RuW$_{2}$NbO$_{8}$ in Cmmm, #65, +3% uniaxial strain along [001] by LAK → theoretical band gap 0.00 eV
In$_{5}$BN$_{6}$ in P3m1, #156 by HSEsol → theoretical band gap 0.77 eV
Ni$_{2}$SSe in R$\bar{3}$m, #166 by DFT-LDA → theoretical band gap 0.00 eV
CdCu$_{3}$S$_{4}$ in P4mm, #99 by DFT (PBE) → theoretical band gap 0.00 eV
Ti$_{4}$O$_{7}$Te in Pmm2, #25 by HSEsol → theoretical band gap 0.39 eV
Sn$_{5}$Ge$_{3}$O$_{8}$ in P4mm, #99, P4mm order with 50% unlike pairs by mBJ → theoretical band gap 1.04 eV
Ga$_{6}$AlN$_{7}$ in C2/m, #12, on the lattice of Sc6AlN7 by HSE06+D3(BJ)-ATM → theoretical band gap 1.11 eV
WMo$_{3}$N$_{4}$ in P3m1, #156, +1.6% biaxial strain in the (0001) plane by optB88-vdW → theoretical band gap 0.00 eV
cubic SrTiO$_{3}$, +2% biaxial strain in the (001) plane by GW (G₀W₀@PBE) → theoretical band gap 3.15 eV [experiment: unstrained SrTiO3 (cubic perovskite, Pm-3m): band gap 3.2 eV]
Ge$_{2}$Bi$_{2}$Te$_{5}$ in Cm, #8, +2% biaxial strain in the (100) plane, other dimensions held by DFT (PBE) → theoretical band gap 0.31 eV
Fe$_{5}$Co$_{2}$PtNi$_{2}$ in P4/mmm, #123 by DFT (PBEsol) → theoretical band gap 0.00 eV
GeSe, ultrathin sheet by DFT-LDA → theoretical band gap 0.85 eV
Bi$_{3}$SbSeTe$_{5}$ in Cm, #8, +2% biaxial strain in the (100) plane, other dimensions held by HSE06@PBE → theoretical band gap 0.42 eV
wurtzite-derived MgGeN$_{2}$, +1.5% biaxial strain in the (001) plane by HSE06@PBE → theoretical band gap 3.81 eV [experiment: MgGeN2 (Pna21): band gap 4.28 eV (film, optical transmittance)]
Hf$_{2}$S$_{3}$Se, ultrathin sheet by HSE06@PBE → theoretical band gap 1.85 eV
CdZnF$_{4}$ in Cmmm, #65 by DFT (PBE) → theoretical band gap 3.03 eV
YAlTaNbO$_{8}$ in P2, #3, on the lattice of YScTaNbO8 by HSEsol → theoretical band gap 4.69 eV
Ge$_{2}$Sb$_{2}$SeTe$_{4}$ in Cm, #8, -3% biaxial strain in the (010) plane by DFT (PBEsol) → theoretical band gap 0.00 eV [experiment: Ge2Sb2SeTe4 (alloy, R-3m): band gap 0.59 eV (film, FTIR reflectance and ellipsometry)]
InScO3 in R-3c by HSE06 hybrid DFT → theoretical band gap 3.53 eV
α-LiAlO$_{2}$, +1.5% biaxial strain in the (0001) plane, other dimensions held by PBEsol+D3(BJ) → theoretical band gap 6.03 eV
La$_{2}$Si$_{2}$O$_{7}$ in P2$_{1}$/m, #11 by HSE06 hybrid DFT → theoretical band gap 6.69 eV
Ge4NH4I, sheet by r2SCAN meta-GGA → theoretical band gap 1.45 eV
NaNbO3 in R3m, -0.75% biaxial strain in the (0001) plane by HSE06 hybrid DFT → theoretical band gap 3.79 eV [experiment: unstrained NaNbO3 (orthorhombic perovskite, Pbcm): band gap 3.45 eV]
InGa$_{3}$Al$_{2}$N$_{6}$ in Cm, #8 by HSE06@PBE → theoretical band gap 2.97 eV
Al$_{2}$O$_{3}$ in R3m, #160 by GW (G₀W₀@PBE) → theoretical band gap 6.32 eV [experiment: Al2O3 (sapphire, R-3c): band gap 9.0 eV (300 K)]
TiMoAl in F$\bar{4}$3m, #216 by DFT (PBEsol) → theoretical band gap 0.00 eV
MgZn$_{5}$O$_{6}$ in R3, #146, at 6 GPa by AM05+U → theoretical band gap 1.80 eV
Si2GeO6 in C222, +2% biaxial strain in the (001) plane by DFT (PBEsol) → theoretical band gap 4.69 eV
Mo$_{2}$Ti$_{2}$Si$_{3}$Ge in Pm, #6 by DFT (PBEsol) → theoretical band gap 0.00 eV
Au$_{4}$In$_{3}$Sn in Pmm2, #25, +3% biaxial strain in the (010) plane by WC → theoretical band gap 0.00 eV
CaCdPd5Zn5 in P3m1 by r2SCAN meta-GGA → theoretical band gap 0.00 eV
rocksalt CsF by GW (G₀W₀@PBE) → theoretical band gap 8.16 eV [experiment: band gap 9.9 eV (rocksalt)]